Computed values

hybrid DFT (HSE06) predicts that ScTaCl8 (space group P2) (-1% biaxial strain in the (001) plane) has a calculated direct band gap of 3.245 eV.
Experimentally, MgCl2 (R-3m) has a band gap of 7.5 eV (estimated from Cl K X-ray emission and absorption spectra). HSE06@PBE predicts that α-magnesium chloride (space group R-3m) has a calculated direct band gap of 6.933 eV.
HSE06@PBE predicts that a nanosheet of ZrHfS4 (+0.8% uniaxial strain along the shortest lattice vector) has a calculated direct band gap of 2.116 eV.
DFT (PBEsol) gives Sr2HfZrO6 (space group P4/mmm) (at 6 GPa) a calculated direct band gap of 3.600 eV.